Calculated properties

γ-nitrate of potash, (10-10) in-plane biaxial strain of +0.5% by CHGNet 0.3.0 (machine-learned potential) => V/N 17 Å³/atom [lab value: unstrained KNO3 (R3m): volume 15.53 Å³/atom (298 K, diffraction)]
tetragonal V₂YLaO₈ (I-4, tetragonal) by mBJ => computed E_gap 3.6 eV